Computed values

Calculations on MgZn3S3Se in Cm with r2SCAN yield an εs of 8.
Calculations on Sr2Hf3S8 in C2/m (at 2 GPa) with PBEsol yield an εs of 19.
Calculations on LuSc3N4 in P-6m2, no. 187 with PBEsol (remark: doubtful) yield an εs of 62.
Calculations on orthorhombic ZnSiN2 in Pna2_1, no. 33 (-0.5% biaxial strain parallel to (001)) with r²SCAN+D3(BJ) yield an εs of 9.
With r²SCAN+D4, we obtain for Cs5AgO2Te in P4/mmm, no. 123 an εs of 10.
With PBEsol, we obtain for BaZrN2 in P4/nmm, no. 129 (P = 4 GPa) (remark: doubtful) an εs of 32.
Calculations on SrTa2O6 in P-31m, no. 162 with PBEsol yield an εs of 18. In experiments on SrTa2O6 (phase not stated), the static permittivity is 110.
Calculations on Li4Be4AsP3 in Imm2, no. 44 with PBEsol yield an εs of 24.
With r²SCAN+D3(BJ)-ATM, we obtain for KRhS2 in P-3m1, no. 164 an εs of 10.
With PBEsol, we obtain for LuScO3 in P2_1/m, no. 11 an εs of 21.
Calculations on tetragonal LaNbO4 ((001) biaxial strain, ε∥ = +1.6%, ε⊥ = 0) with r2SCAN yield an εs of 17. Experimentally, unstrained LaNbO4 (C2/c) has a static permittivity of 19.3 (powder, microwave dielectric measurement).
With PBEsol, we obtain for RbMgInBr6 in P312, no. 149 an εs of 7.
Calculations on ScVO4 in P2/c, no. 13 (P = 6 GPa) with PBEsol yield an εs of 25.
Calculations on LiBO2 in Cc with r2SCAN yield an εs of 5.
Calculations on Ca2MgCdO4 in Cmmm, no. 65 with SG4 yield an εs of 19.
Calculations on CsZnCdBO3Cl2 in R3, no. 146 with r2SCAN yield an εs of 5.
Calculations on Cs2Li3I5 in C2/m (at 8 GPa) with r2SCAN yield an εs of 7.
Calculations on SrTiF6 in R-3m (-2.25% biaxial strain in the (0001) plane, other dimensions held) with PBEsol yield an εs of 16.
Calculations on SrIn2PbCl6 in R3, no. 146 with PBEsol yield an εs of 15.
With r2SCAN, we obtain for MgCdPbZnSe4 in I-4 (-1% uniaxial strain along [110]) an εs of 10.
Calculations on CsNaSe in P-6m2, no. 187 with PBEsol yield an εs of 11.
Calculations on BaSrMgMoO6 in F-43m, no. 216 with PBEsol yield an εs of 32.
With PBEsol, we obtain for K2MgSnTe4 in I-42m, no. 121 (remark: doubtful) an εs of 11.
With PBEsol, we obtain for TaPtGa in F-43m, no. 216 (remark: doubtful) an εs of 26.
Calculations on K2Li2ZrSe4 in C2/m, no. 12 with PBEsol (remark: doubtful) yield an εs of 32.
With PBEsol, we obtain for SnGeS4 in Pc, no. 7 an εs of 10.
With r2SCAN, we obtain for CaBi2SnO6 in R3 (+0.5% uniaxial strain along [11-20]) an εs of 37.
With PBEsol, we obtain for Sc2ZnO4 in R3m, no. 160 an εs of 21.
With r2SCAN, we obtain for Mg3ZnGe2O8 in Cm an εs of 18.
Calculations on Mg3Zn2S3Se2 in R3m, no. 160 (P = 3 GPa) with r2SCAN yield an εs of 7.
With r2SCAN, we obtain for LaNaOSe in P4/nmm, no. 129 an εs of 18.
Calculations on MgCd3S4 in P-43m, no. 215 with r²SCAN+D3(BJ)-ATM yield an εs of 8.